Simulation summary

When a Sr2Au(001) slab (space group Pnnm) (9.0 Å thick) is calculated with optB88-vdW, the work function Φ is 2.9 eV. When a neutral vanadium vacancy (site 1 of 2) in WV2IrO8 (space group Imm2) (supercell size: 36 atoms) is calculated with r2SCAN, the N(E) within ~0.4 eV of E_F is 0.260 states/eV per atom, the spin polarization near E_F is 70.33 %, the total spin moment per cell is 4 Bohr magnetons and the largest local magnetic moment (spin contribution) is 1.034 Bohr magnetons. When Hf2WTiO8 (space group Pm) is calculated with r2SCAN, the unit cell dimension a is 4.740 angstrom, the length of lattice vector b is 3.170 angstrom and the c is 9.425 angstrom. We ran HSE06 on a (110) slab of WRu3Al2 (approx. thickness: 8 Å, orientation: {110} (parent cubic basis)) and found that its N(E) within ~0.2 eV of E_F is 0.425 states/eV per atom. We ran rVV10 on a two-dimensional crystal of ZrSe2 (space group R-3m) (2 layers thick) and found that its calculated smallest direct gap is 1.073 eV. Experiment gives bulk ZrSe2 (P-3m1) a smallest direct gap of 1.61 eV. When chromium replacing iron (next to 4 Al, 6 Fe and 4 Si) in Fe3AlSi2 (space group P4/mmm) (1 out of 12) is calculated with PBEsol, the N(E) within ~0.4 eV of E_F is 0.571 states/eV per atom, the spin polarization near E_F is -8.26 %, the total spin moment per cell is 2.825 Bohr magnetons and the largest local magnetic moment (spin contribution) is 1.723 Bohr magnetons. When Rb2SrZn2Se3S (space group Cm) is calculated with WC (remark: doubtful: it includes the strain energy of another functional's geometry), the formation energy referenced to the C2/m phases of Rb2SrZn2S4 and Rb2SrZn2Se4 is 8.897 meV atom⁻¹. When L12 ZnPt3 (space group Pm-3m) is calculated with PBEsol, the N(E) within ~0.4 eV of E_F is 0.760 states/eV per atom, the VRH shear modulus G is 84.97 GPa, the Hill Young's modulus E_H is 228.7 GPa, the elastic tensor component C11 is 319.4 GPa, the elastic tensor component C12 is 210.3 GPa and the elastic tensor component C44 is 114.4 GPa. We ran r2SCAN on N substituting for O (2-fold site) in NiV2O6 (space group Amm2) (4.17% N) and found that its unit cell dimension a is 5.146 angstrom, its length of lattice vector b is 5.370 angstrom, its c is 9.278 angstrom, its average distance from the dopant site to its nearest neighbor is 1.690 angstrom and its change in cell volume per atom is 0.011 %. We ran PBEsol on a neutral sulfur vacancy in RbAuCdS2 (space group Pcca) (pure-element reservoirs, 40-atom supercell) and found that its ΔE_f is 1.9 eV. We ran WC on La8CoPd3 (space group R-3m) (remark: doubtful: it includes the strain energy of another functional's geometry) and found that its formation energy referenced to the R-3m phases of La2Pd and La2Co is -8.727 meV atom⁻¹. When a neutral Sb vacancy in Sc3C2Sb (space group P63/mmc) (36-atom cell) is calculated with LDA (remark: doubtful: the average over energy may be far from the value at the Fermi level itself, and can even change the other way), the N(E) within ~0.4 eV of E_F is 0.529 states/eV per atom.